Simulation summary

According to PBEsol, monoclinic Ge2Si5 [C2/m] has a volume per atom of 20.7 Å³/atom.
According to r2SCAN+SOC, CaLaCuGa [F-43m] has a volume per atom of 24.5 Å³/atom.
According to MACE-MPA-0 (machine-learned potential), trigonal GaSiO3 [P-31m] has a volume per atom of 11.8 Å³/atom.
According to HSE06+D3, monoclinic Te2PtS6 [C2/m] has a volume per atom of 24.4 Å³/atom.
At the PBEsol level, monoclinic MgBi2O4 [C2/m] shows a volume per atom of 14.8 Å³/atom.
According to PET-OMat-S (machine-learned potential), monoclinic PdNiSn [P2_1/m] has a volume per atom of 16.0 Å³/atom.
According to SevenNet-l3i5+D3(BJ) (machine-learned potential), monoclinic BaAs2F8 [C2/m] has a volume per atom of 14.8 Å³/atom.
According to r2SCAN, tetragonal LaYAl2 [P4/mmm] has a volume per atom of 25.5 Å³/atom.
At the PET-MAD-S 1.6 (machine-learned potential) level, orthorhombic Na3BaSr2AsSb2 [Amm2] shows a volume per atom of 31.5 Å³/atom.
At the LDA level, tetragonal CuAgTlAlS4 [I-4] shows a volume per atom of 20.9 Å³/atom.
At the MEAM (force field) level, orthorhombic Mn3Fe2Co [Cmm2] shows a volume per atom of 11.8 Å³/atom.
At the optPBE-vdW level, ScO2 [C2/m] shows a volume per atom of 10.9 Å³/atom.
At the HSE06 level, monoclinic BaAuFeF6 [C2] (remark: doubtful: two programs disagree under PBEsol) shows a volume per atom of 17.7 Å³/atom.
At the vdW-DF2 level, Mg3SiO [Imma] shows a volume per atom of 15.5 Å³/atom.
According to r2SCAN+SOC, orthorhombic SrPdIn2Ga2 [Cmc2_1] has a volume per atom of 22.4 Å³/atom.
At the MACE-MPA-0 (machine-learned potential) level, tetragonal NiPd2Tl [P4/mmm] shows a volume per atom of 16.1 Å³/atom.
According to r2SCAN+rVV10, Cu3AgMo2Te8 [F222] has a volume per atom of 29.2 Å³/atom.
At the PBEsol level, monoclinic CdZn5O6 [Cm] shows a volume per atom of 12.5 Å³/atom.
According to r2SCAN, monoclinic La8P4Se3 [C2/m] has a volume per atom of 29.7 Å³/atom.
According to BEEF-vdW, rhombohedral Ti3W4 [R-3m] has a volume per atom of 16.2 Å³/atom.
According to PBEsol, Sr2Cu2OSeF2 [P4mm] has a volume per atom of 15.5 Å³/atom.
At the PBEsol level, CdSe [P42/mnm] shows a volume per atom of 29.5 Å³/atom. Experiment gives CdSe (P63mc) a volume of 28.05 Å³/atom (diffraction).
According to vdW-DF3-opt2, rhombohedral YInS2 [R3m] has a volume per atom of 25.4 Å³/atom.
According to r2SCAN, orthorhombic WRuCu2Al6 [Amm2] has a volume per atom of 14.0 Å³/atom.
According to r2SCAN, monoclinic Ta2Mo2C3 [C2/m] has a volume per atom of 11.9 Å³/atom.
At the r2SCAN level, orthorhombic Sc2Mn2FeCo3C2 [Fmmm] (remark: doubtful) shows a volume per atom of 11.5 Å³/atom.
At the PET-MAD-S 1.6 (machine-learned potential) level, tetragonal KIn2ClBr2 [I4/mmm] shows a volume per atom of 34.8 Å³/atom.
At the PBEsol level, cubic ordered MgSe0.75S0.25 [P-43m] shows a volume per atom of 25.2 Å³/atom.
According to r2SCAN, In8N4P2SbAs [Cm] has a volume per atom of 21.5 Å³/atom.
According to r2SCAN, cubic Ta6IrRh [Pm-3] has a volume per atom of 17.0 Å³/atom.
According to r2SCAN, monoclinic MoRuGe4 [P2_1/m] has a volume per atom of 15.5 Å³/atom.
According to PBEsol, tetragonal HfPtPd2 [P4/mmm] has a volume per atom of 15.5 Å³/atom.